formula  space group  system  theory  result  experiment
PtAuAg2  R3m  -  MACE-MPA-0 (machine-learned potential)  volume 17.2 Å³/atom  -
BaSe2Te  P-421m  -  HSE06  volume 30.0 Å³/atom  -
BiCu4SbSn2  P-6m2  1 + 1 superlattice  PET-MAD-S 1.6 (machine-learned potential)  volume 19.5 Å³/atom  -
zincblende HgSe  F-43m  -  PBEsol  volume 29.0 Å³/atom  volume = 27.98 Å³/atom (diffraction)
Hf3Se2Te4Ti3  R32  1 + 1 superlattice  PBEsol  volume 20.3 Å³/atom  -
Sr2AlInBi4  P4/mmm  1 + 1 superlattice  HSE06  energy of formation -0.38 eV/atom  -
Zr2MoWSe8  Pm  2 + 2 superlattice  rVV10  calculated band gap 0.00 eV  -
BrIn  Fm-3m  -  TASK  calculated band gap 2.30 eV  BrIn (Cmcm): band gap = 2.13 eV (single crystal, 2 K, wavelength-modulated absorption)